DFT results

DFT (r2SCAN) run on monoclinic NaCa₁₂Sn₄SbTe₁₈ (Cm, No. 8), neutral V(Ca) center, calcium chemical potential at its upper limit finished: formation enthalpy = 4.0 eV
DFT (r2SCAN) run on Eu4ZrN4 (C2/m) finished: total magnetic moment per atom = 3.1 μB/atom
hybrid DFT (HSE06) run on orthorhombic SnO (Pca2₁, No. 29) finished: theoretical bandgap energy = 2.4 eV [expt.: SnO (P4/nmm): band gap = 0.7 eV]
DFT (r2SCAN) run on (100) orthorhombic Tl₂GeO₃ surface (Cmc2₁, No. 36) finished: surface energy per unit area = 0.2 J/m^2
DFT (r2SCAN) run on tetragonal MgNiAl₂ (P4/mmm, No. 123) finished: formation energy per atom = -0.3 eV atom⁻¹
r2SCAN+U+rVV10 run on triclinic Tl₂₂Cu₈ScMoBr₄₈ (P1̄, No. 2) finished: formation energy per atom = -0.8 eV atom⁻¹
r2SCAN+U+rVV10 run on monoclinic In₂W₂O₇ (P2₁/c, No. 14) finished: total magnetic moment per atom = 0.0 μB/atom
DFT (r2SCAN) run on monoclinic NbSb₂ (C2/m, No. 12) finished: cell volume per atom = 23 Å^3/atom [expt.: volume = 22.35 Å³/atom (diffraction)]
DFT (r2SCAN) run on (302) orthorhombic CaSc₂S₄ surface (Pnma, No. 62) finished: surface energy per unit area = 0.8 J/m^2
HSEsol run on trigonal Ba₂₃HgSb₈(BO₃)₈ (P3m1, No. 156) finished: cell volume per atom = 24 Å^3/atom
DFT (r2SCAN) run on orthorhombic NdRuO₃ (Pnma, No. 62) finished: mass per unit volume = 7.98 g cm⁻³, decomposition energy ΔE_d (compound minus competing phases) = 48 meV/atom
r2SCAN+rVV10 run on Rb3Ag11Cd10 (P-6) finished: mass per unit volume = 6.43 g cm⁻³, decomposition energy ΔE_d (compound minus competing phases) = 35 meV/atom, crystal binding energy relative to isolated atoms = 2.14 eV atom⁻¹, DOS(E_F) = 0.33 per eV per atom
r2SCAN+U run on monoclinic Fe₂W₂MoO₁₂ (P2₁/c, No. 14) finished: volume expansion upon Li insertion = 2.2 %, V_avg for Li intercalation = 2.98 V, decomposition energy after filling with lithium (negative if stable) = 50 meV/atom, lithium atoms accommodated per host formula unit = 1, average binding energy of interstitial Li = 2.98 eV
DFT (r2SCAN) run on orthorhombic CuMg₄O₅ (Pnnm, No. 58) finished: cell volume per atom = 9 Å^3/atom
hybrid DFT (HSE06) run on trigonal CaGeN₂ (P3m1, No. 156) finished: formation energy per atom = -0.3 eV atom⁻¹
r2SCAN+rVV10 run on orthorhombic Li₂TaNbO₄ (Pmma, No. 51) finished: total magnetic moment per atom = 0.0 μB/atom
hybrid DFT (HSE06) run on monoclinic Y₄N₂Te₃ (C2/m, No. 12) finished: theoretical bandgap energy = 1.1 eV
DD-r2SCANH run on rhombohedral NaSmS₂ (R3̄m, No. 166) (remark: 4f levels left out) finished: offset of the lowest direct gap above the band gap computed with DD-r²SCANH = 0.75 eV
DFT (r2SCAN) run on BaAgZrSbO6 (P4/nmm) finished: mass per unit volume = 6.80 g cm⁻³, decomposition energy ΔE_d (compound minus competing phases) = 44 meV/atom, crystal binding energy relative to isolated atoms = 5.39 eV atom⁻¹
DFT (PBEsol) run on cubic Dy₅Sc₃Ir₂In₂ (F4̄3m, No. 216) finished: formation energy per atom = -0.6 eV atom⁻¹
r2SCANh run on tetragonal TlCu₄Mg₈Al₃Se₁₆ (P4̄m2, No. 115) finished: cell volume per atom = 24 Å^3/atom
hybrid DFT (HSE06) run on SrHgTe2 (Pnnm) finished: theoretical smallest direct band-gap energy E_g,dir = 2.62 eV, theoretical electronic band gap E_g with SOC included = 2.25 eV
r2SCAN+rVV10 run on orthorhombic La₂SnOS₄ (Pbam, No. 55) finished: total magnetic moment per atom = 0.0 μB/atom
DFT (r2SCAN) run on (101̄) τ1-Fe₃Al₃Si₂ surface (remark: on (10−1), N next to Al, H to Al and Fe) finished: E_FS(NH₃ dissociation, adjacent fragments, r²SCAN) = -1.48 eV